First-principles data

NdPa2O6 (space group Immm); DFT-HSE06 (remark: 4f levels left out); theoretical band gap: 0.98 eV
AgNO3 (space group R-3c); DFT-HSE06; theoretical least direct gap: 3.88 eV; density: 4.04 g/cm³; energy above competing phases: -104 meV/atom [expt.: AgNO3 (orthorhombic, Pbca): density = 4.352 g/cm³ (293 K)]
In8As7P (space group F-43m); r2SCAN+rVV10; density: 5.51 g/cm³; energy above competing phases: 2 meV/atom; cohesive energy: 3.24 eV/atom
Ta2TeS3 (space group Imm2); r2SCAN+rVV10; theoretical band gap: 0.00 eV
Y12Si5S28 (space group P1), neutral sulfur vacancy (V_S), in the sulfur-rich limit; DFT-r2SCAN; defect formation energy: 2.59 eV
Sr2Bi2S5 (space group Pnma); DFT-r2SCAN; shear modulus: 19 GPa; Young's modulus: 50 GPa
orthorhombic perovskite SrHfO3 (space group Pnma); DFT-r2SCAN; shear modulus: 97 GPa; Young's modulus: 243 GPa [expt.: shear modulus = 87.9 GPa (orthorhombic perovskite, ceramic, 298 K, 91% dense, ultrasonic pulse-echo), Young's modulus = 194 GPa (perovskite)]
Sm16Zn7AlSb32 (space group I-42m); r2SCAN+rVV10; bulk modulus: 66 GPa
Sn2P2S6 (space group R-3), without spin polarization; HSE06+D3; volume: 22.9 Å³ per atom [expt.: Sn2P2S6 (P21/c): volume = 22.66 Å³/atom (diffraction)]
NaNdTiO4 (space group P4/nmm); DFT-r2SCAN; density: 5.14 g/cm³; energy above competing phases: -2 meV/atom
K2PdO2 (space group Immm), neutral oxygen vacancy (V_O), in the oxygen-rich limit; DFT-r2SCAN; defect formation energy: 3.34 eV
Sr16Cu7CrO28 (space group P1); r2SCAN+U; shear modulus: 57 GPa; Young's modulus: 144 GPa
CaCu2Al (space group R-3m), (0001) surface; DFT-r2SCAN; work function: 2.61 eV
NdMnSi (space group P4/nmm); DFT-r2SCAN; density: 6.00 g/cm³; energy above competing phases: -57 meV/atom
C40 CrSi2(0001) surface (space group P6222), without spin polarization; DFT-r2SCAN; surface energy: 2.00 J/m²
Cu2MgSnTe4 (space group I-42m), interstitial zinc atom (Zn_i); the study of a defect (r2SCAN+rVV10, against HSE06's band edges); defect's formation energy in mid-gap, under the growth that favours it: 2.09 eV; interstitial's formation energy in mid-gap, from its element: 1.24 eV